DFT results

Compound; Symmetry; Case; Method; Remark; Result; expt.
AgIn3; P4/mmm; -; DFT-HSE06; -; mean Fermi velocity 10.87 10⁵ m/s; -
Ga5N2P3; Imm2; -; DFT-HSE06; -; volume 16.3 Å³ per atom; -
BaInPdCd; R3m; -; DFT (LDA); -; volume 26.7 Å³ per atom; -
Ti₅S₂Se₆Te₂; P3m1; (0001)-plane biaxial strain: +1%; rVV10; -; volume 23.4 Å³ per atom; -
rhombohedral KNbO3; R3m; -2% biaxial strain in the (0001) plane; TASK; -; calculated band gap 3.06 eV; -
In7P6Sb; R3m; -; PET-OMAD-S (machine-learned potential); without LO-TO splitting; top optical phonon 324 cm⁻¹; -
TaVCu₆Zn₄; I4/mmm; at 10 GPa; DFT-r2SCAN; -; volume 12.1 Å³ per atom; -
LaFe₂Ge₂; I4/mmm; -; rev-vdW-DF2; without LO-TO splitting; top optical phonon 310 cm⁻¹; -
SBr; Aea2; at 6 GPa; HSE06+D3; -; lowest optical phonon at the zone centre (negative if imaginary) 49.28 cm⁻¹; -
HgIn₄P₄S; R3m; -; DFT-r2SCAN; -; lowest optical phonon at the zone centre (negative if imaginary) 22.57 cm⁻¹; -
SnGe; Imm2; -; DFT-PBEsol; -; density of states within about 0.2 eV of the Fermi level 0.049 states/eV per atom; -
Ag₂VPO₆; C2/m; -; DFT-HSE06; -; calculated smallest direct gap 3.335 eV; -
Y₂CoRu₃P₄; C222; (001)-plane biaxial strain: +2%; PET-OMat-S (machine-learned potential); -; lowest optical phonon at the zone centre (negative if imaginary) 86.77 cm⁻¹; -
CaZrO₃ (calcium zirconium trioxide); R3c; -; DFT-HSE06; -; volume 13.2 Å³ per atom; CaZrO3 (Pm-3m): volume = 12.99 Å³/atom (diffraction)
K₄CdAs₂; R3̄m; -; PET-OMAD-S (machine-learned potential); -; "shear modulus (Hill average) 7.18 GPa; Young's modulus (Hill average) 18.56 GPa; elastic constant C11 26.13 GPa; elastic constant C12 8.45 GPa; elastic constant C13 7.78 GPa; elastic constant C33 34.91 GPa"; -
BaSrPd2As2; P-3m1; -; SCAN+rVV10; -; energy of formation -1.08 eV per atom; -
In5GaSb6; C222; -; DFT-HSE06; -; calculated band gap 0.31 eV; -
BaPd₂Si; R3̄m; -; r²SCAN+rVV10; -; "density of states within about 0.2 eV of the Fermi level 0.558 states/eV per atom; mean Fermi velocity 6.055 10⁵ m/s"; -
Y₃Sc₂GaN₆; P4/mmm; -; DFT-r2SCAN; -; mean electron mass 0.26 electron masses; -
TiSSe; P6₃mc; -; r²SCAN+D3(BJ); -; "density 4.244 g/cm³; mean distance to the nearest neighbour 2.455 Å; lattice constant a 3.464 Å; lattice constant c 11.96 Å; mean distance from the Ti site to its 6 nearest neighbours 2.481 Å"; -
LaPtGe₃; I4mm; under uniaxial strain of +3% in the [001] direction; DFT-r2SCAN; -; mean transverse strain -0.884 %; -
CuAuC8N6; Cm; -; HSE06+D3; -; "mean distance from Cu to its 3 nearest neighbours 1.910 Å; mean distance from Au to its 3 nearest neighbours 2.138 Å"; -
CsKLi₂ZrSe₄; P2; -; TASK; -; calculated band gap 3.55 eV; -
Cu₃Si (tricopper silicide); I4/mmm; -; DFT (LDA); -; "density of states within about 0.2 eV of the Fermi level 0.221 states/eV per atom; mean Fermi velocity 9.137 10⁵ m/s"; -
MoAl₅; R3̄c; -; DFT-PBEsol; -; resistivity at 300 K 20.5 μΩ cm; -
HgSnSe; P3m1; -; DFT-PBEsol; -; "shear modulus (Hill average) 12.58 GPa; Young's modulus (Hill average) 32.93 GPa; elastic constant C11 47.45 GPa; elastic constant C12 9.28 GPa; elastic constant C13 26.84 GPa; elastic constant C33 41.83 GPa"; -
RbPSSe₂; Immm; -; DFT-r2SCAN; -; lowest optical phonon at the zone centre (negative if imaginary) 30.81 cm⁻¹; -
BaRhZn₂; R3m; at the lattice parameters of BaRhCu₂; DFT-PBEsol; -; calculated band gap 0.00 eV; -
NaBaHgSb; F4̄3m; -; HSEsol; -; calculated band gap 1.19 eV; -
BaAlGaB₂O₇; R3; -; DFT-PBEsol; -; volume 15.2 Å³ per atom; -
Pb2STe; R-3m; -; rMS-RPBEl; -; calculated smallest direct gap 0.743 eV; -
Cu2ZnGeSeSTe2; Cm; -; MACE-MPA-0 (machine-learned potential); without LO-TO splitting; top optical phonon 276 cm⁻¹; -